First-principles data

According to HSE06, Ca3Mg (P63/mmc) (remark: doubtful: it includes the strain energy of another functional's geometry) has a mixing energy relative to Mg and Ca in the P63/mmc structure of -4.451 meV per atom.

According to MACE-MPA-0 (machine-learned potential), ordered Hf0.75Zr0.25N (Pmmm) (remark: without LO-TO splitting) has a highest phonon wavenumber at q = 0 (without LO–TO splitting) of 479 1/cm.

According to HSE06, barium silicide (BaSi2) (P6/mmm) (-1% uniaxial strain along [11-20]) (remark: without LO-TO splitting) has a highest phonon wavenumber at q = 0 (without LO–TO splitting) of 449 1/cm. Experiment gives BaSi2 (orthorhombic, Pnma) a highest zone-centre phonon of 486 cm⁻¹ (film, Raman microscopy).

At the HSE06 level, In6AsSb5 (Pmm2) (on the lattice of Ga6AsSb5) shows a computed bandgap energy of 1.1 eV.

According to r2SCAN, Ca3Mn2O5 (Immm) has a density of states within about 0.2 eV of the Fermi energy of 0.132 states/eV per atom, a spin polarization around the Fermi energy of 3.88 % and a maximum spin magnetic moment on a single atom of 3.091 μ_B.

According to mBEEF, Na2K2OSe (P4mm) (+1.6% biaxial strain in the (100) plane) has a cell volume per atom of 23 A^3/atom.

At the rVV10 level, AgF (I4/mmm) shows a density of states within about 0.2 eV of the Fermi energy of 0.330 states/eV per atom and a mean carrier speed at the Fermi energy of 2.235 10⁵ m/s.

At the PET-MAD-S 1.6 (machine-learned potential) level, magnesium mercury zinc telluride (MgHgZn3Te5) (R3m) shows a bulk modulus B of 42 GPa.

At the r2SCAN-L level, intermetallic Ru2IrNi2Al5 (P4mm) (-1.5% uniaxial strain along [100]) shows a density of states within about 0.2 eV of the Fermi energy of 0.416 states/eV per atom.

At the r2SCAN+rVV10 level, tungsten oxide (WO3) (P-42_1m) shows a formation energy from the elements of -2.3 eV atom⁻¹. As measured, WO3 (P21/c) has a formation enthalpy of -200 kcal/mol.

At the r2SCAN level, W4NbMo3 (Cm) shows an average distance d_avg from Mo to the 8 nearest atoms of 2.749 Å and an average distance d_avg from Nb to the 8 nearest atoms of 2.757 Å.

At the r2SCAN level, Be3CdS3Se (Pmm2) (-3% uniaxial strain along [100]) (remark: without LO-TO splitting) shows a highest phonon wavenumber at q = 0 (without LO–TO splitting) of 629 1/cm.

At the r2SCAN+D3(BJ) level, CuSiO3 (Pmma) (-1% biaxial strain in the (001) plane) (remark: not the ground state) shows a maximum spin magnetic moment on a single atom of 0.721 μ_B, a strain energy per atom of 1.337 meV per atom and a mean biaxial stress (tension positive) of -1.916 GPa.

According to LDA, rock-salt ThN (Fm-3m) has a density of states within about 0.2 eV of the Fermi energy of 0.495 states/eV per atom and a mean carrier speed at the Fermi energy of 6.996 10⁵ m/s.

At the r2SCAN-L level, B2 RuAl (Pm-3m) (-3% uniaxial strain along [111]) shows a density of states within about 0.2 eV of the Fermi energy of 0.781 states/eV per atom, a mean carrier speed at the Fermi energy of 5.549 10⁵ m/s, a direction-averaged ωp of 7.786 eV, a Drude ħω_p (ab-plane component) of 7.740 eV, a Drude plasma frequency for light polarized along c of 7.878 eV and a ⟨ρλ⟩ (orientational average) of 5.607 10⁻¹⁶ Ω m².

At the HSE06 level, Nb2Ta2AsN3 (Pmm2) shows a cell volume per atom of 12 A^3/atom.

At the HSE06 level, Tl3RbSi2Se6 (P1) (remark: doubtful: it includes the strain energy of another functional's geometry) shows a mixing energy relative to Tl2SiSe3 and Rb2SiSe3 in the P-1 structure of -6.918 meV per atom.

At the sX-LDA level, ordered Sc0.5Al0.5N (P4/mmm) shows a computed bandgap energy of 1.6 eV.

At the LAK level, lanthanum nickel phosphide (La2Ni3P4) (P-4m2) shows a density of states within about 0.2 eV of the Fermi energy of 0.389 states/eV per atom.

At the PBEsol+DMFT level, Sr2MnMgO2Se2 (Cm) shows a largest long-lived d-shell local moment in the paramagnetic state of 4.777 μ_B and a largest equal-time local magnetic moment of any d shell of 4.801 μ_B.

At the r2SCAN+D3(BJ)-ATM level, Cs5F4Cl (C2/m) (+3.38% shear strain between [100] and [010]) shows a strain energy per atom of 1.668 meV per atom and a shearing stress of 0.536 GPa.

At the PET-OMat-S (machine-learned potential) level, Hg6S5Te (P3m1) shows a formation energy from the elements of -0.1 eV atom⁻¹.

According to PET-OMAD-S (machine-learned potential), cadmium mercury zinc sulfide (Cd3Hg2ZnS6) (P3m1) has a cell volume per atom of 24 A^3/atom.

According to PBEsol, rubidium lithium cadmium oxide (RbLiCdO2) (C2/m) has a frequency of the lowest Γ-point optical mode (negative values denote imaginary frequencies) of 49.03 1/cm, a one-third of the trace of the high-frequency dielectric tensor of 3.938 and a n∞ (orientational average) of 1.984.

At the HSE06 level, ErIrSi3 (I4mm) shows a net spin moment of 0.5 μ_B/atom.

According to PBEsol, Na2KAsO4 (I-42m) (remark: doubtful) has a direction-averaged hole mass mh (harmonic mean) of 4.255 m0.

According to HSE06, B2 CoGa (Pm-3m) (+2% biaxial strain in the (111) plane) has a density of states within about 0.2 eV of the Fermi energy of 0.287 states/eV per atom, a mean carrier speed at the Fermi energy of 3.943 10⁵ m/s, a strain energy per atom of 10.80 meV per atom and a mean biaxial stress (tension positive) of 7.343 GPa.

At the PET-MAD-S 1.6 (machine-learned potential) level, NbTiMo2Si4 (Pm) (remark: doubtful: it relaxed to a cell whose proportions differ from the given one's by over 8%) shows a cell volume per atom of 14 A^3/atom.

At the SevenNet-l3i5 (machine-learned potential) level, scandium thallium tin bromide (ScTlSnBr6) (P312) shows a cell volume per atom of 39 A^3/atom.

At the PBEsol level, calcium titanium fluoride (CaTiF6) (Fm-3m) shows a cell volume per atom of 17 A^3/atom. In the lab, CaTiF6 (R-3m) shows a volume of 16.99 Å³/atom (diffraction).

At the PBEsol level, Ca2BaSeO6 (R-3) (+2% biaxial strain in the (0001) plane, other dimensions held) shows a strain energy per atom of 8.150 meV per atom and a mean biaxial stress (tension positive) of 4.760 GPa.

According to rVV10, Sb2Se2Te (R-3m) (-3% uniaxial strain along [11-20], other dimensions held) has a frequency of the lowest Γ-point optical mode (negative values denote imaginary frequencies) of 47.20 1/cm.